Simulation summary

Calculations on AgAu4Sn in C2/m with WC yield an electronic density of states near the Fermi level (within about 0.4 eV) of 0.276 states/eV per atom.
With N12, we obtain for an ultrathin sheet of monoclinic MoTaS2Se2 in P2/m, no. 10 (3 layers) (remark: doubtful) a WF of 5.73 eV.
With MACE-MPA-0 (machine-learned potential), we obtain for tetragonal Ru3W (100) in I4/mmm, no. 139 (3.8 Å film) a surface energy of 2.80 J/m^2.
With evGW0@r2SCAN, we obtain for a Fe substitutional on Ti (Fe_{Ti}) in TiO2-II (1 in 8) a calculated largest eigenvalue gap in the neighborhood of the Fermi level of 1.621 eV and a calculated gap between the highest occupied and lowest unoccupied levels of 1.621 eV. Experiment gives TiO2 (Pbcn) an optical gap of 3.18 eV (nanostructure, roughly, taken as an indirect gap, at an unstated temperature, by EELS and diffuse reflectance, on a nanocrystalline powder).
With r²SCAN, we obtain for monoclinic Cu2Pt3Fe4 in C2/m, no. 12 a calculated bandgap of 0.00 eV.
Calculations on hexagonal Nb2BAs in P63/mmc, no. 194 with SevenNet-0 (machine-learned potential) yield a bulk modulus B0 of 193 GPa.
With HSE12s, we obtain for mitrofanovite Pt3Te4 an electronic density of states near the Fermi level (within about 0.4 eV) of 0.277 states/eV per atom.
With PET-OMat-S (machine-learned potential), we obtain for a neutral Zr-site vacancy (V_{Zr}) in cubic Ru7Zr4Ge6 in Im-3m, no. 229 (34-atom cell, from the pure elements) a formation energy of 4.04 eV.
With r²SCAN, we obtain for a neutral As-site vacancy (V_{As}) in hexagonal ordered HfAs0.5P0.5 in P63/mmc, no. 194 (32-atom cell, from the pure elements) a formation energy of 4.07 eV.
Calculations on monoclinic GaLiSSe in Cc, no. 9 with GGA-PBEsol yield a mean atomic volume of 21.3 A^3/atom.
With LDA, we obtain for an ultrathin sheet of trigonal Mg3H4Si2O9 in P31m, no. 157 (1 layer) a ΔHf of -2.52 eV/atom.
Calculations on monoclinic ordered In2Se0.25S0.75 in Cm, no. 8 with PET-MAD-S 1.6 (machine-learned potential) yield an ω_max(Γ) of the simulation cell of 198.8 cm⁻¹ and an energy of mixing ΔE_mix (reference states: In2Se and In2S, both in space group Cmcm) of 2.980 meV per atom.